crystal; symmetry; case; theory; remark; result; experimental value
Ni3PdRu4Bi8; P-3m1; -; PET-OMat-S (machine-learned potential); -; "elastic constant C44 51.13 GPa; Poisson's ratio (Hill average) 0.333; longitudinal speed of sound in a polycrystal 3.586 km/s; transverse speed of sound in a polycrystal 1.794 km/s; elastic Debye temperature 217.4 K"; -
YNiIn5; P4/mmm; -; PET-OMat-S (machine-learned potential); -; "elastic constant C44 23.84 GPa; Poisson's ratio (Hill average) 0.300; longitudinal speed of sound in a polycrystal 3.618 km/s; transverse speed of sound in a polycrystal 1.935 km/s; elastic Debye temperature 226.7 K"; -
CaMgSn2P4; I-4, no. 82; -; PET-MAD-S 1.6+D3(BJ) (machine-learned potential); -; "elastic constant C44 28.02 GPa; Poisson's ratio (Hill average) 0.362; longitudinal speed of sound in a polycrystal 4.663 km/s; transverse speed of sound in a polycrystal 2.170 km/s; elastic Debye temperature 244.0 K"; -
Fe7Ni2; P-3m1, no. 164; -; MEAM (force field); -; "elastic constant C44 58.58 GPa; Poisson's ratio (Hill average) 0.327; longitudinal speed of sound in a polycrystal 5.727 km/s; transverse speed of sound in a polycrystal 2.905 km/s; elastic Debye temperature 427.3 K"; -
SnB2ZrO6; R-3, no. 148; -; MACE-MPA-0 (machine-learned potential); -; "elastic constant C44 26.13 GPa; Poisson's ratio (Hill average) 0.341; longitudinal speed of sound in a polycrystal 5.940 km/s; transverse speed of sound in a polycrystal 2.920 km/s; elastic Debye temperature 419.4 K"; -
MgTiF6; R-3, no. 148; -; DFT (PBEsol); doubtful: the cell may not be fully relaxed; elastic constant C44 34.23 GPa; -
Dy2CuGa; P4/mmm, no. 123; -; SevenNet-l3i5 (machine-learned potential); not the ground state; "elastic constant C44 14.64 GPa; Poisson's ratio (Hill average) 0.381; longitudinal speed of sound in a polycrystal 3.276 km/s; transverse speed of sound in a polycrystal 1.437 km/s; elastic Debye temperature 173.0 K"; -
TlRhSe2; R-3m; -; PET-OMat-S (machine-learned potential); -; "elastic constant C44 18.74 GPa; Poisson's ratio (Hill average) 0.302; longitudinal speed of sound in a polycrystal 2.987 km/s; transverse speed of sound in a polycrystal 1.590 km/s; elastic Debye temperature 184.9 K"; -
MgLaPt2Al2; P-3m1, no. 164; -; PET-MAD-S 1.6 (machine-learned potential); -; "elastic constant C44 23.94 GPa; Poisson's ratio (Hill average) 0.328; longitudinal speed of sound in a polycrystal 3.792 km/s; transverse speed of sound in a polycrystal 1.921 km/s; elastic Debye temperature 237.9 K"; -
LaMnAl6; P4/mmm, no. 123; -; HSE06 hybrid DFT; doubtful; "elastic constant C44 39.85 GPa; Poisson's ratio (Hill average) 0.264; longitudinal speed of sound in a polycrystal 5.785 km/s; transverse speed of sound in a polycrystal 3.275 km/s; elastic Debye temperature 400.3 K"; -
Na2InBiCl6; R3, no. 146; -; PET-OMat-S (machine-learned potential); -; "elastic constant C44 6.69 GPa; Poisson's ratio (Hill average) 0.346; longitudinal speed of sound in a polycrystal 2.792 km/s; transverse speed of sound in a polycrystal 1.354 km/s; elastic Debye temperature 145.0 K"; -
BaZrO3; R-3, no. 148; -; PET-OMat-S (machine-learned potential); -; "elastic constant C44 29.96 GPa; Poisson's ratio (Hill average) 0.333; longitudinal speed of sound in a polycrystal 5.138 km/s; transverse speed of sound in a polycrystal 2.573 km/s; elastic Debye temperature 335.4 K"; BaZrO3 (Pm-3m): Poisson's ratio = 0.237 (polycrystal, 96% dense, 298 K), Debye temperature = 544 K (from elastic constants, ultrasonic pulse echo)
Ca3Ag2Zn2P4; P-3m1, no. 164; -; PET-OMat-S (machine-learned potential); -; "elastic constant C44 32.24 GPa; Poisson's ratio (Hill average) 0.261; longitudinal speed of sound in a polycrystal 5.114 km/s; transverse speed of sound in a polycrystal 2.908 km/s; elastic Debye temperature 350.9 K"; -
Ru3Ni2Cu; P3m1; -; MACE-MPA-0 (machine-learned potential); -; "elastic constant C44 89.18 GPa; Poisson's ratio (Hill average) 0.298; longitudinal speed of sound in a polycrystal 5.881 km/s; transverse speed of sound in a polycrystal 3.156 km/s; elastic Debye temperature 448.4 K"; -
Ca2Ag8BiSb; P-4m2, no. 115; -; MACE-MPA-0 (machine-learned potential); -; "elastic constant C44 21.95 GPa; Poisson's ratio (Hill average) 0.348; longitudinal speed of sound in a polycrystal 3.180 km/s; transverse speed of sound in a polycrystal 1.534 km/s; elastic Debye temperature 183.1 K"; -
SO3; R-3c, no. 167; -; r2SCAN meta-GGA; -; "elastic constant C44 309.4 GPa; Poisson's ratio (Hill average) 0.086; longitudinal speed of sound in a polycrystal 10.87 km/s; transverse speed of sound in a polycrystal 7.312 km/s; elastic Debye temperature 1204 K"; -
Co4NiVS8; R3m; -; MACE-MPA-0 (machine-learned potential); -; "elastic constant C44 39.72 GPa; Poisson's ratio (Hill average) 0.332; longitudinal speed of sound in a polycrystal 6.011 km/s; transverse speed of sound in a polycrystal 3.013 km/s; elastic Debye temperature 409.4 K"; -
LaMo2Si2C; P4/mmm; -; MACE-MPA-0 (machine-learned potential); -; "elastic constant C44 77.19 GPa; Poisson's ratio (Hill average) 0.287; longitudinal speed of sound in a polycrystal 6.641 km/s; transverse speed of sound in a polycrystal 3.627 km/s; elastic Debye temperature 471.1 K"; -
TlCrF6; R-3, no. 148; -; SevenNet-0 (machine-learned potential); -; "elastic constant C44 29.57 GPa; Poisson's ratio (Hill average) 0.061; longitudinal speed of sound in a polycrystal 2.861 km/s; transverse speed of sound in a polycrystal 1.957 km/s; elastic Debye temperature 252.6 K"; -
Cr3Ni2; P4/mmm, no. 123; -; DFT-LDA; doubtful: it relaxed to a cell whose proportions differ from the given one's by over 8%; "elastic constant C44 97.61 GPa; largest spin moment on one atom 0.760 μB; magnetocrystalline anisotropy (positive for an easy axis) -0.012 meV/atom; magnetocrystalline anisotropy per volume (positive for an easy axis) -0.182 MJ/m³; orbital moment of the most magnetic element 0.002 μB"; -
Ca2Al2S5; P-3m1, no. 164; on the lattice of Ca2Al2Se5; rev-vdW-DF2; -; elastic constant C44 3.58 GPa; -
TlUF6; R-3, no. 148; -; HSE06 hybrid DFT; doubtful; "elastic constant C44 3.46 GPa; Poisson's ratio (Hill average) 0.269; longitudinal speed of sound in a polycrystal 1.579 km/s; transverse speed of sound in a polycrystal 0.887 km/s; elastic Debye temperature 109.2 K"; -
FeNiLi2; P4mm, no. 99; -; PET-OMat-S (machine-learned potential); -; "elastic constant C44 16.76 GPa; Poisson's ratio (Hill average) 0.283; longitudinal speed of sound in a polycrystal 4.177 km/s; transverse speed of sound in a polycrystal 2.296 km/s; elastic Debye temperature 321.6 K"; -
Sn2Si7C; R3m, no. 160; -; PET-OMat-S (machine-learned potential); -; "elastic constant C44 43.21 GPa; Poisson's ratio (Hill average) 0.244; Vickers hardness (empirical estimate) 7.379 GPa; longitudinal speed of sound in a polycrystal 6.381 km/s; transverse speed of sound in a polycrystal 3.713 km/s; elastic Debye temperature 445.3 K"; -
Mn5HgS4Se2; P3m1, no. 156; -; SevenNet-0 (machine-learned potential); -; "elastic constant C44 0.71 GPa; Poisson's ratio (Hill average) 0.453"; -
Ti3S; P6322, no. 182; -; r2SCAN meta-GGA; -; "elastic constant C44 24.15 GPa; Poisson's ratio (Hill average) 0.394; longitudinal speed of sound in a polycrystal 6.202 km/s; transverse speed of sound in a polycrystal 2.594 km/s; elastic Debye temperature 339.6 K"; -
Sr2CN2H2; P-3m1, no. 164; -; PET-OMat-S (machine-learned potential); -; "elastic constant C44 14.21 GPa; Poisson's ratio (Hill average) 0.287; longitudinal speed of sound in a polycrystal 4.912 km/s; transverse speed of sound in a polycrystal 2.684 km/s; elastic Debye temperature 345.4 K"; -
Ti4CrNi3; P4/mmm; -; PET-OMat-S (machine-learned potential); -; "elastic constant C44 43.35 GPa; Poisson's ratio (Hill average) 0.399; longitudinal speed of sound in a polycrystal 5.491 km/s; transverse speed of sound in a polycrystal 2.251 km/s; elastic Debye temperature 317.4 K"; -
In6AsN5; P31m, no. 157; -; r2SCAN meta-GGA; -; "elastic constant C44 42.06 GPa; Poisson's ratio (Hill average) 0.321; Vickers hardness (empirical estimate) 7.299 GPa; longitudinal speed of sound in a polycrystal 5.233 km/s; transverse speed of sound in a polycrystal 2.688 km/s; elastic Debye temperature 346.9 K"; -
Mg3CrO6; R3, no. 146; -; MACE-MPA-0 (machine-learned potential); -; "elastic constant C44 40.16 GPa; Poisson's ratio (Hill average) 0.330; longitudinal speed of sound in a polycrystal 7.221 km/s; transverse speed of sound in a polycrystal 3.637 km/s; elastic Debye temperature 556.6 K"; -
HfSeH2; R3m, no. 160; -; MACE-MPA-0 (machine-learned potential); -; "elastic constant C44 67.26 GPa; Poisson's ratio (Hill average) 0.153; longitudinal speed of sound in a polycrystal 4.489 km/s; transverse speed of sound in a polycrystal 2.872 km/s; elastic Debye temperature 411.9 K"; -
ZnLa2MnO6; R-3; -; r2SCAN meta-GGA; -; "elastic constant C44 65.96 GPa; largest spin moment on one atom 2.626 μB; Poisson's ratio (Hill average) 0.332; longitudinal speed of sound in a polycrystal 6.159 km/s; transverse speed of sound in a polycrystal 3.088 km/s; elastic Debye temperature 453.1 K"; -